First-principles data

With MACE-MPA-0 (machine-learned potential), we obtain for Ga5P2As2Sb in I-4m2 a G_VRH of 35.76 GPa, a polycrystalline Young's modulus (Hill) of 90.89 GPa, a C11 of 116.9 GPa, a C12 of 29.85 GPa, a C13 of 51.00 GPa and a C33 of 97.25 GPa. Calculations on Cr3NiP4O16 in #6 with r2SCAN yield a highest spin moment of any atom of 2.840 Bohr magnetons. With PBE, we obtain for InBN2 in #115 a G_VRH of 109.6 GPa, a polycrystalline Young's modulus (Hill) of 278.8 GPa, a C11 of 372.3 GPa, a C12 of 70.13 GPa and a C13 of 140.3 GPa. Calculations on phenacite-type germanium nitride (started as P63/m) with PBE yield an average volume per atom of 13 Å³ per atom. Calculations on TaWSe4 in #59 (+2% uniaxial strain along [001]) with PBE+D3(BJ) (remark: doubtful) yield an average DOS within approximately ±0.4 eV of the Fermi level of 0.456 states/eV per atom. Calculations on CSi3 in #156 with PBE yield a min. optical phonon freq. at Γ (imag. as negative) of 135.5 cm-1. With rSCAN, we obtain for LiCaP in #189 (+2% biaxial strain in the (0001) plane, other dimensions held) a theoretical VBM–CBM gap of 1.8 eV. With Tersoff (force field), we obtain for GeSi7 in #25 (at 1 GPa) (remark: without LO-TO splitting) a highest Γ-point phonon frequency of 539 cm-1. With LDA, we obtain for a sheet of BiSbSe3 a min. optical phonon freq. at Γ (imag. as negative) of 50.12 cm-1. Calculations on W4S5Se3 in P3m1 (-3% biaxial strain in the (0001) plane, other dimensions held) with HSE06@PBE yield a theoretical VBM–CBM gap of 1.1 eV. With LDA, we obtain for LiSbTe2 in #166 an average volume per atom of 27 Å³ per atom. With PET-OMAD-S (machine-learned potential), we obtain for TlBiS2 in R-3m an average volume per atom of 26 Å³ per atom. In the lab, TlBiS2 (R-3m) shows a volume of 26.59 Å³/atom (295 K, diffraction). With MACE-MPA-0+D3(BJ) (machine-learned potential), we obtain for CuAsBr4 in C2/m (at 1.5 GPa) an average volume per atom of 25 Å³ per atom. Calculations on MgZnSiO4 in #24 with rigid-ion Morse (force field) yield a bulk elastic modulus of 130 GPa. With SevenNet-0 (machine-learned potential), we obtain for cubic BaTiO3 in Pm-3m (at 4 GPa, started as Imma) an average volume per atom of 13 Å³ per atom. In the lab, BaTiO3 (Pm-3m) at ambient pressure shows a volume of 12.89 Å³/atom (diffraction). Calculations on a two-dimensional crystal of GeCrTe3 with PBE yield a net magnetic moment μ of 0.6 μB per atom.